At the PBE+D3(BJ) level, WTiS2Se2 (space group P-6m2) shows a crystal density of 6.596 g/cm^3, a ⟨d_NN⟩ of 2.477 Å, an a-axis lattice constant of 3.270 Å, a c lattice constant of 12.34 Å and an avg. NN distance at the Ti site (6 neighbors) of 2.520 Å.
According to PBE+D3(BJ), rock-salt sodium bromide has a cell volume per atom of 25.6 Å^3/atom. When NaBr (Fm-3m) is measured, the volume is 26.64 Å³/atom (diffraction).
At the PBE level, tantalum carbide (space group #156) shows a crystal density of 11.38 g/cm^3, a ⟨d_NN⟩ of 2.084 Å, an a-axis lattice constant of 3.460 Å, a c lattice constant of 13.58 Å and an avg. NN distance at the Ta site (4 neighbors) of 2.093 Å. As measured, TaC (cubic, Fm-3m) has a density of 14.65 g/cm³ (single crystal, 298 K).
According to PW91, Y3In2Al3N8 (space group Cm) (-0.8% biaxial strain in the (001) plane) has a theoretical min. direct gap of 1.370 eV.